DFT results

[r²SCAN] perovskite NdCuO₃ (Pnma, no. 62): theoretical density = 7.53 g cm⁻³, energy relative to competing phases = -7 meV/atom
[r2SCAN+rVV10] Rb₄P₃ (Cmcm, no. 63): theoretical density = 3.15 g cm⁻³, energy relative to competing phases = 2 meV/atom, cohesive energy per atom = 2.50 eV atom⁻¹
[evGW0 from r2SCAN] LaSbSiO6 (P312): Eg^dir (evGW₀) = 7.36 eV
[r²SCAN] KCa₂Ni₂Os₄P₆ (I4/mmm, no. 139): modulus of rigidity = 53 GPa, elastic modulus = 133 GPa
[r2SCAN with independent particles and HSE06's gap] RbAgZrSeS₂ (P2₁/m, no. 11), gap: HSE06, wavelength: 589, thickness: 500: spread in the absorption edge across light polarizations = 0.46 eV, α at λ = 589 nm = 1.39 per μm, photovoltaic efficiency limit for an absorber thickness of 500 nm = 15.8 %, IPA optical dielectric constant = 6.42
[r²SCAN] SrNiIrGaGe (P4/nmm, no. 129): formation energy from the elements = -0.57 eV atom⁻¹
[r²SCAN] Ba3Ag2O5 (Pbca): formation energy from the elements = -1.85 eV atom⁻¹
[r2SCAN+rVV10] InNbMoO₇ (001) surface (P2₁/m, no. 11): semilocal ionisation potential IP = E_vac − EV = 8.51 eV, semilocal electron affinity χ = E_vac − EC = 6.89 eV
[r²SCAN] Sr₂Sn (Fm3̄m, no. 225): volume per atom = 42.8 Å3/atom [experiment: Sr2Sn (Pnma): volume = 37.94 Å³/atom (diffraction)]
[r2SCAN+rVV10] SrSnSe2 (P21/c): volume per atom = 29.4 Å3/atom
[HSE] LaY₂Ag₃F₁₂ (P6̄, no. 174): theoretical E_gap = 4.73 eV
[the study of doping limits (r2SCAN, against HSE06's band edges)] cubic Hf3N4 (I-43d): n-type Fermi-level limit below EC = 0.30 eV, p-type Fermi-level pinning energy above the valence-band maximum = 0.07 eV